DFT results

[PBEsol+D3(BJ)] B1 LiF (remark: doubtful): directionally averaged hole effective mass (harmonic mean) = 2.292 mₑ
[WC] cubic CdTe, +2.4% biaxial strain in the (001) plane, other dimensions held: directionally averaged hole effective mass (harmonic mean) = 0.108 mₑ; vs experiment: unstrained CdTe (zincblende, F-43m): hole mass 0.66 m_e
[DFT-PBEsol] 3C-SiC [#216], +2% uniaxial strain along [110], other dimensions held: directionally averaged hole effective mass (harmonic mean) = 0.489 mₑ, strain energy = 6.116 meV atom⁻¹, uniaxial stress (tension positive) = 9.608 GPa; vs experiment: unstrained SiC (3C, F-43m): hole mass 0.45 m_e
[DFT-PBEsol] Na2 O1 [#225] (remark: doubtful): directionally averaged hole effective mass (harmonic mean) = 4.733 mₑ
[DFT-PBE] sphalerite ZnSe: directionally averaged hole effective mass (harmonic mean) = 0.221 mₑ; vs experiment: hole mass 0.6 m_e (density-of-states)
[WC] TiSiC2 [P3m1]: directionally averaged hole effective mass (harmonic mean) = 0.311 mₑ
[DFT (r2SCAN)] B2 Ga1 N2 P1 [#119], +1.2% biaxial strain in the (001) plane: directionally averaged hole effective mass (harmonic mean) = 0.353 mₑ, strain energy = 3.349 meV atom⁻¹, average in-plane stress (tensile positive) = 4.743 GPa
[DFT-PBEsol] Zn4TeSe3 [P-43m]: directionally averaged hole effective mass (harmonic mean) = 0.196 mₑ, G_VRH = 27.50 GPa, VRH-averaged elastic modulus E = 71.70 GPa, highest zone-center phonon frequency of the computed cell = 205.3 cm-1, mixing energy relative to ZnSe and ZnTe in the F-43m structure = 17.71 meV atom⁻¹, Voigt-Reuss-Hill Poisson ratio ν_VRH = 0.303
[DFT (r2SCAN)] Mg1 O2 Zn1 [#156], +1.5% uniaxial strain along [0001] (remark: doubtful): directionally averaged hole effective mass (harmonic mean) = 0.869 mₑ
[DFT-PBEsol] MgCN2 [R-3m], +2.4% biaxial strain in the (0001) plane: directionally averaged hole effective mass (harmonic mean) = 1.213 mₑ, G_VRH = 27.15 GPa, VRH-averaged elastic modulus E = 73.83 GPa, single-crystal elastic constant C11 = 125.4 GPa, single-crystal elastic constant C12 = 36.27 GPa
[r2SCAN+D3(BJ)] Al1 Ga1 N2 [#156], +2.4% biaxial strain in the (0001) plane: directionally averaged hole effective mass (harmonic mean) = 0.635 mₑ
[DFT-PBEsol] O4 Si1 Sn1 [#65]: directionally averaged hole effective mass (harmonic mean) = 1.375 mₑ, G_VRH = 129.1 GPa, VRH-averaged elastic modulus E = 328.5 GPa, Voigt-Reuss-Hill Poisson ratio ν_VRH = 0.273, vL (polycrystal) = 8.384 km/s
[DFT-PBE] Al2 N3 Sc1 [#119], on the lattice of GaAl2N3: directionally averaged hole effective mass (harmonic mean) = 1.702 mₑ
[DFT (LDA)] As2 C1 Li2 [#139] (remark: doubtful): directionally averaged hole effective mass (harmonic mean) = 0.198 mₑ
[DFT-PBEsol] In1 N3 Sc1 Y1 [#156] (remark: doubtful): directionally averaged hole effective mass (harmonic mean) = 0.414 mₑ
[DFT-PBEsol] O3-LiCoO₂, -1% biaxial strain in the (10-10) plane (remark: doubtful): directionally averaged hole effective mass (harmonic mean) = 3.749 mₑ, average in-plane stress (tensile positive) = -3.485 GPa
[DFT-PBEsol] Ga1 N3 Sc2 [#139], on the lattice of Sc2AlN3 (remark: doubtful: the gap is so narrow that the bands may be inverted): directionally averaged hole effective mass (harmonic mean) = 0.341 mₑ
[DFT-PBE] T2-MgAl₂C₂, at 2 GPa: directionally averaged hole effective mass (harmonic mean) = 0.609 mₑ
[DFT-PBEsol] Be1 S3 Zn2 [#156], +3% biaxial strain in the (10-10) plane: directionally averaged hole effective mass (harmonic mean) = 0.440 mₑ, strain energy = 14.43 meV atom⁻¹, average in-plane stress (tensile positive) = 4.396 GPa
[optB86b-vdW] Ga1 In1 N2 [#166] (remark: doubtful): directionally averaged hole effective mass (harmonic mean) = 0.615 mₑ
[DFT-PBE] Li3 Sb1 [#225], -1.6% uniaxial strain along [110]: directionally averaged hole effective mass (harmonic mean) = 0.280 mₑ
[DFT-PBEsol] beta-cristobalite SiO₂ [#122]: directionally averaged hole effective mass (harmonic mean) = 3.140 mₑ
[r2SCAN+rVV10] Li1 S2 Y1 [#166]: directionally averaged hole effective mass (harmonic mean) = 0.899 mₑ
[DFT (LDA)] sphalerite (ZnS): directionally averaged hole effective mass (harmonic mean) = 0.347 mₑ; vs experiment: hole mass 0.59 m_e (zincblende, 300 K)
[DFT-PBEsol] 2H-AgInO2 [P63/mmc] (remark: doubtful: the gap is so narrow that the bands may be inverted): directionally averaged hole effective mass (harmonic mean) = 1.171 mₑ
[DFT (LDA)] Al2 As1 In1 P2 [#119], on the lattice of GaAl2P2As: directionally averaged hole effective mass (harmonic mean) = 0.268 mₑ
[DFT-PBEsol] rock-salt NaBr [Fm-3m], at 2 GPa: directionally averaged hole effective mass (harmonic mean) = 0.874 mₑ, G_VRH = 15.14 GPa, VRH-averaged elastic modulus E = 39.14 GPa, single-crystal elastic constant C11 = 68.63 GPa, single-crystal elastic constant C12 = 12.83 GPa; vs experiment: NaBr (Fm-3m) at ambient pressure: shear modulus 12 GPa (polycrystal, 298 K), C11 48 GPa (4.2 K); NaBr (NaCl structure, Fm-3m) at ambient pressure: Young's modulus 29.26 GPa (polycrystal, 298 K, Voigt-Reuss-Hill average of single-crystal constants, from single-crystal elastic constants), C12 9.86 GPa (single crystal, 4.2 K, adiabatic)
[DFT (LDA)] HfPdPb [F-43m]: directionally averaged hole effective mass (harmonic mean) = 0.429 mₑ, G_VRH = 56.79 GPa, VRH-averaged elastic modulus E = 149.7 GPa, single-crystal elastic constant C11 = 199.7 GPa, single-crystal elastic constant C12 = 106.0 GPa
[DFT-PBE] O3-NaScO2 [R-3m], +1% biaxial strain in the (0001) plane (remark: doubtful): directionally averaged hole effective mass (harmonic mean) = 0.998 mₑ
[DFT-PBE] AlN [F-43m] (remark: doubtful): directionally averaged hole effective mass (harmonic mean) = 0.667 mₑ
[DFT-PBEsol] Al1 As2 B1 [#115], -1% biaxial strain in the (001) plane: directionally averaged hole effective mass (harmonic mean) = 0.219 mₑ, G_VRH = 62.52 GPa, VRH-averaged elastic modulus E = 155.4 GPa, single-crystal elastic constant C11 = 198.2 GPa, single-crystal elastic constant C12 = 28.55 GPa
[rSCAN] In1 N2 Sc1 [#115], +1% biaxial strain in the (001) plane, other dimensions held: directionally averaged hole effective mass (harmonic mean) = 1.168 mₑ, strain energy = 2.534 meV atom⁻¹, average in-plane stress (tensile positive) = 3.063 GPa